Computed values

| compound | space group | case | lab value | functional | remark | highest zone-center phonon frequency [cm-1] |
|---|---|---|---|---|---|---|
| hexagonal BaGa2Pd3 | P6/mmm | - | - | hybrid DFT (HSE06) | without LO-TO splitting | 216 |
| rhombohedral At2Cd | R-3m | under an applied pressure of 0.5 GPa | - | optB88-vdW | without LO-TO splitting | 120 |
| hexagonal AsBeNa | P-6m2 | - | - | DFT (PBEsol) | without LO-TO splitting | 590 |
| orthorhombic Cu2STe | Cmc21 | - | - | DFT (PBEsol) | without LO-TO splitting | 304 |
| rhombohedral SSeSn4Te2 | R-3m | under an applied pressure of 6 GPa | - | DFT (PBEsol) | without LO-TO splitting | 215 |
| trigonal CsGaHSb | P3m1 | - | - | DFT (PBEsol) | without LO-TO splitting | 1585 |
| Er3InN | Pm-3m | - | - | DFT (r2SCAN) | without LO-TO splitting | 366 |
| B2 CoFe | - | - | - | HSE12s | without LO-TO splitting | 280 |
| orthorhombic S2Sn | Pbca | cell parameters taken from ZrS2 | unstrained S2Sn (P-3m1): highest zone-centre phonon = 339 cm⁻¹ (single crystal, room-temperature far-infrared reflectivity) | DFT (PBEsol) | without LO-TO splitting | 358 |
| PdV | Pm-3m | - | - | DFT (r2SCAN) | without LO-TO splitting | 178 |
| tetragonal Ag2MgSe4Si | I-42m | - | - | PET-MAD-S 1.6 (machine-learned potential) | without LO-TO splitting | 408 |
| monoclinic CrNb6 | C2/m | [100] axis strained uniaxially by -1% | - | DFT (PBEsol) | without LO-TO splitting | 237 |
| trigonal Ga2InN6Sc3 | P3m1 | - | - | DFT (PBEsol) | without LO-TO splitting | 659 |
| CsNaMoCl6 | P312 | +2.4% biaxial strain in the (0001) plane, other dimensions held | - | DFT (r2SCAN) | without LO-TO splitting | 321 |
| trigonal Ga3InSTe3 | P3m1 | -1% (0001) biaxial strain | - | HSE06+D3 | without LO-TO splitting | 294 |
| L12 TiPd3 | Pm-3m | +0.75% biaxial strain in the (111) plane | - | MEAM (force field) | without LO-TO splitting | 262 |
| cubic CsLiO4S | F-43m | cell parameters taken from CsLiSeO4 | - | DFT (r2SCAN) | without LO-TO splitting | 1078 |
| orthorhombic Si3Sn | Imm2 | - | - | CHGNet 0.3.0 (machine-learned potential) | without LO-TO splitting | 359 |
| RhCu2 | P-3m1 | - | - | HISS | without LO-TO splitting | 237 |
| MoCuNi2 | Pmm2 | - | - | MACE-MPA-0 (machine-learned potential) | without LO-TO splitting | 222 |
| tetragonal AgH4MoNSe4 | I-4 | cell parameters taken from AgH4MoNS4 | - | rVV10 | without LO-TO splitting | 3209 |
| orthorhombic F4Pb | Fdd2 | cell parameters taken from ZrF4 | - | DFT (PBEsol) | without LO-TO splitting | 547 |
| rhombohedral CdPbS2 | R3m | - | - | DFT (r2SCAN) | without LO-TO splitting | 288 |
| ZnScAsSe | R3m | - | - | PET-OMat-S (machine-learned potential) | without LO-TO splitting | 260 |